First-principles data

Mg4RhAg (P4/mmm) | r²SCAN+SOC | density of states within about 0.2 eV of the Fermi energy: 0.265 states/eV per atom
GaIn2RuMg2 (C2/m) | DFT (r2SCAN) | calculated E_gap: 0.00 eV
FeRh4 (I4/m) | DFT (r2SCAN) (remark: not the ground state; without LO-TO splitting) | ω_max(Γ): 232 cm⁻¹
Al6RuTi (P4/mmm) | DFT (r2SCAN) | average volume per atom: 14.8 Å³/atom
lanthanum aluminum germanide (P6/mmm) | DFT-PBEsol | density of states within about 0.2 eV of the Fermi energy: 0.340 states/eV per atom | orientationally averaged unscreened plasma frequency: 3.138 eV | intraband plasma energy for polarisation parallel to the basal plane: 3.237 eV | bare c-axis plasma frequency ω_p,c: 2.929 eV | direction-averaged resistivity scaling figure of merit (ρ_0λ): 26.77 10⁻¹⁶ Ω m² | resistivity–mean free path product in the basal plane: 26.38 10⁻¹⁶ Ω m²
TaAg3SSe3 (R3m) | rev-vdW-DF2 | effective mass of electrons: 0.41 m₀
SnHgNa2Se3S (P1) | SevenNet-0 (machine-learned potential) | average volume per atom: 30.9 Å³/atom
NbWSiC3 (P3m1) | BEEF-vdW | average volume per atom: 12.5 Å³/atom
W5Ti3 (Cmmm) | SCAN | average volume per atom: 15.5 Å³/atom
Y4Si2N (I4/mmm) | HISS | calculated E_gap: 0.00 eV
CuAuPt2 (P4/mmm), constrained to the Ni2AuCu lattice | hybrid DFT (HSE06) (remark: without LO-TO splitting) | ω_max(Γ): 244 cm⁻¹
HfSi3C4 (P-4m2), on the lattice of TiSi3C4 | DFT-PBEsol (remark: doubtful) | relative permittivity ε_r (electronic contribution, averaged over directions): 9.757 | polarization-averaged long-wavelength refractive index: 3.124
LaLiNI (R3m) | DFT-PBEsol | frequency of the lowest Γ-point optical mode (negative values denote imaginary frequencies): 54.78 cm⁻¹ | relative permittivity ε_r (electronic contribution, averaged over directions): 6.096 | average κ_L at room temperature: 2.797 W/mK | basal-plane (⊥ c) lattice thermal conductivity at room temperature: 3.659 W/mK | lattice thermal conductivity parallel to c (300 K): 1.073 W/mK | isotropic average of the lattice thermal conductivity tensor at room temperature in the absence of isotopic disorder: 2.799 W/mK
ScNi4Cu (F-43m) | DFT (LDA) (remark: without LO-TO splitting) | ω_max(Γ): 428 cm⁻¹
ordered Sc0.375In0.375Ga0.25N (P2/m), +2.4% (010) biaxial strain | DFT (r2SCAN) | E_strain: 16.30 meV/atom | mean biaxial stress (tension positive): 9.184 GPa
InHg2KSe4 (I222), [100]–[010] shear strain: +3% | DFT (r2SCAN) (remark: without LO-TO splitting) | ω_max(Γ): 243 cm⁻¹
Ni5Ti (Cmmm) | LDA (VWN) | density of states within about 0.2 eV of the Fermi energy: 1.041 states/eV per atom
InAl5AsSb5 (P3m1) | PET-OMat-S+D3(BJ) (machine-learned potential) (remark: without LO-TO splitting) | ω_max(Γ): 360 cm⁻¹
HfP2O6F2 (P-3m1) | HSE06+D3 (remark: doubtful: two programs disagree under rVV10) | cell parameter along the c axis: 6.043 Å
WNb2Mo5 (I4/mmm) | PET-OMAD-S (machine-learned potential) (remark: without LO-TO splitting) | ω_max(Γ): 269 cm⁻¹
CdLiNaO2 (C2/m) | MACE-MPA-0 (machine-learned potential) | enthalpy of formation: -1.46 eV atom⁻¹
AgVZr (P4/nmm) | DFT-PBEsol | B_0: 127 GPa
SrIn3 (R-3m) | DFT-PBEsol | calculated E_gap: 0.00 eV
Ag2ScY (Fm-3m) | SCAN | enthalpy of formation: -0.39 eV atom⁻¹
CaAgAsS4 (I-4) | MACE-MPA-0 (machine-learned potential) | enthalpy of formation: -0.55 eV atom⁻¹
Li3Sc3Ag3Al2Ga (Imm2), +1% biaxial strain in the (001) plane | PET-MAD-S 1.6 (machine-learned potential) | E_strain: 0.919 meV/atom | mean biaxial stress (tension positive): 0.855 GPa
Ga2TiMg (P4/mmm), uniaxial strain ∥ [001]: -0.8% | DFT (r2SCAN) | avg. transverse strain ε_T: 0.208 %
Ba2As (Fm-3m) | DFT (r2SCAN) | average volume per atom: 40.2 Å³/atom [measured: Ba2As (I4/mmm): volume = 38.07 Å³/atom (diffraction)]
Ag8SF6 (R-3), +1.5% biaxial strain in the (10-10) plane, other dimensions held | DFT-PBEsol | E_strain: 3.146 meV/atom | mean biaxial stress (tension positive): 2.079 GPa
CdTi2 (I4/mmm), constrained to the Ti2Ir lattice | DFT-PBEsol | density of states within about 0.2 eV of the Fermi energy: 0.971 states/eV per atom | avg. Fermi velocity v_F: 2.868 10⁵ m/s
RhMgSb (F-43m) | HISS | calculated E_gap: 0.00 eV
ordered In0.5Ga0.5AlO3 (R-3), uniaxial strain ∥ [0001]: +1% | DFT-PBEsol | frequency of the lowest Γ-point optical mode (negative values denote imaginary frequencies): 118.4 cm⁻¹ | average κ_L at room temperature: 9.008 W/mK | basal-plane (⊥ c) lattice thermal conductivity at room temperature: 10.02 W/mK | lattice thermal conductivity parallel to c (300 K): 6.991 W/mK | isotropic average of the lattice thermal conductivity tensor at room temperature in the absence of isotopic disorder: 9.027 W/mK